DFT results

| Crystal | Space group | System | Functional | Volume per atom [Å³/atom] | expt. |
|---|---|---|---|---|---|
| niobium diphosphide | C2/m | - | BLYP | 17.2 | - |
| double perovskite K2LiScF6 | - | - | r2SCAN | 13.3 | - |
| Ta5NbCN2 | P3m1 | - | r2SCAN | 13.6 | - |
| Ta2NbIr | Fm-3m | - | PET-MAD-S 1.6 (machine-learned potential) | 16.7 | - |
| Cd5PbSSe5 | R3 | - | PBEsol | 29.0 | - |
| C40 tantalum disilicide | P6_422 | - | MS-PBEl | 14.4 | volume = 14.47 Å³/atom (diffraction) |
| BaMg2Cu2 | I4/mmm | +1.5% strain applied along the [001] axis | HSE06 | 24.6 | - |
| ordered Mg0.5Cd0.5Se | P-4m2 | biaxially strained by -1.2% in the (001) plane | TM | 27.0 | - |
| Ba4As2HBr | R-3m | -1.5% biaxial strain in the (0001) plane | r²SCAN+D4 | 35.0 | - |
| Nb5VC6 | P-3m1 | - | r2SCAN | 10.9 | - |
| Y2TeSe | R3m | - | HSE06 | 26.2 | - |
| Zr2S | P-3m1 | - | HSE06 | 20.0 | - |
| double perovskite Ba2CdTeO6 | - | - | PBEsol | 14.5 | - |
| GaB3Sb2As2 | Cm | -2% strain applied along the [010] axis | PBEsol | 17.5 | - |
| BaPdSb | P-6m2 | - | AM05 | 29.3 | - |
| PtCu2Al | P4/mmm | - | HISS | 13.1 | - |